First-principles data

When RhFeMnGe (space group No. 216) (-2.4% biaxial strain in the (111) plane) is calculated with r2SCAN, the atomic volume is 12.3 Å^3/atom.
When Al5Cu4Co (space group No. 12) is calculated with MACE-MPA-0 (machine-learned potential), the atomic volume is 13.7 Å^3/atom.
We ran r2SCAN on AlAgSe2O8 (space group No. 12) (at 2 GPa) and found that its atomic volume is 12.4 Å^3/atom.
We ran PBEsol on AlMg2 (space group No. 15) and found that its atomic volume is 20.1 Å^3/atom.
When Mg5TeSe4 (space group No. 71) (-1% biaxial strain in the (100) plane) is calculated with r2SCAN, the atomic volume is 21.3 Å^3/atom.
As measured, La3Ni2O6 (I4/mmm) at ambient pressure has a volume of 13.83 Å³/atom (298 K, diffraction). When La3Ni2O6 (space group I4/mmm) (at 2 GPa) is calculated with r2SCAN, the atomic volume is 13.5 Å^3/atom.
When Pd2MgSi2 (space group No. 63) is calculated with PBEsol, the atomic volume is 16.2 Å^3/atom.
We ran SevenNet-0+D3(BJ) (machine-learned potential) on BaAs2O6 (space group No. 15) (-1.5% uniaxial strain along [001]) and found that its atomic volume is 14.3 Å^3/atom.
We ran r2SCAN on Y2TiN3 (space group Cmmm) and found that its atomic volume is 13.0 Å^3/atom.
When SnAg3Pt4 (space group No. 139) (+1.2% biaxial strain in the (110) plane) is calculated with SG4, the atomic volume is 16.2 Å^3/atom.
We ran r2SCAN+rVV10 on In5Pd (space group No. 123) (+0.75% uniaxial strain along [110]) and found that its atomic volume is 24.7 Å^3/atom.
In the lab, C11H6ClO3P (P-1) at ambient pressure shows a volume of 11.48 Å³/atom (143 K, diffraction). When C11H6ClO3P (space group No. 2) (at 4.5 GPa) is calculated with PET-MAD-S 1.6+D3(BJ) (machine-learned potential), the atomic volume is 9.1 Å^3/atom.
When MnNa2S2 (space group No. 72) is calculated with PBEsol (remark: not the ground state), the atomic volume is 21.4 Å^3/atom.
We ran PBEsol on HgGeH6 (space group No. 225) and found that its atomic volume is 12.0 Å^3/atom.
When Zr3Ti3Ta2N2 (space group Fmmm) is calculated with r2SCAN, the atomic volume is 16.3 Å^3/atom.
We ran r2SCAN on CdK2ZnF6 (space group No. 123) (at 3 GPa) and found that its atomic volume is 14.7 Å^3/atom.
We ran r2SCAN+D3(BJ) on TaZrHfS6 (space group No. 156) and found that its atomic volume is 21.3 Å^3/atom.
We ran r2SCAN on Zr5Ru4Co (space group P4/mmm) (at 6 GPa) and found that its atomic volume is 16.5 Å^3/atom.
When Ti2GeN (space group No. 194) is calculated with SevenNet-l3i5 (machine-learned potential), the atomic volume is 12.9 Å^3/atom.
We ran HSE06 on Ga4AuSb (space group No. 166) and found that its atomic volume is 22.3 Å^3/atom.
We ran PET-OMat-S (machine-learned potential) on Al6Nb (space group No. 12) (+1.6% uniaxial strain along [001]) and found that its atomic volume is 16.9 Å^3/atom.
We ran MACE-MPA-0 (machine-learned potential) on Ni2CoMn (space group No. 47) (-1.5% biaxial strain in the (001) plane) and found that its atomic volume is 11.2 Å^3/atom.
When MgPbSe2 (space group No. 26) is calculated with MACE-MPA-0 (machine-learned potential), the atomic volume is 32.6 Å^3/atom.
We ran r2SCAN on LaCa3Te4 (space group No. 65) and found that its atomic volume is 32.9 Å^3/atom.
We ran PBEsol on Cu4RhTa (space group No. 216) and found that its atomic volume is 12.4 Å^3/atom.
When Zn2Cd3Te4Se (space group No. 8) is calculated with HSE06, the atomic volume is 31.3 Å^3/atom.
We ran MACE-MPA-0 (machine-learned potential) on Y4AsP2Sb (space group No. 65) and found that its atomic volume is 25.1 Å^3/atom.
When C19H14F6N2 (P-1) at ambient pressure is measured, the volume is 10.38 Å³/atom (90 K, diffraction). We ran LDA on C19H14F6N2 (space group No. 2) (at 1.5 GPa) and found that its atomic volume is 8.6 Å^3/atom.
When C12H8Br2AgN4 (space group No. 2) is calculated with rVV10, the atomic volume is 12.4 Å^3/atom.
When InAuS2 (space group No. 84) is calculated with HSE06, the atomic volume is 34.0 Å^3/atom.
We ran PBEsol on Pd4Au (space group No. 166) and found that its atomic volume is 15.0 Å^3/atom.
We ran PET-MAD-S 1.6 (machine-learned potential) on GaScGe (space group No. 63) and found that its atomic volume is 18.2 Å^3/atom.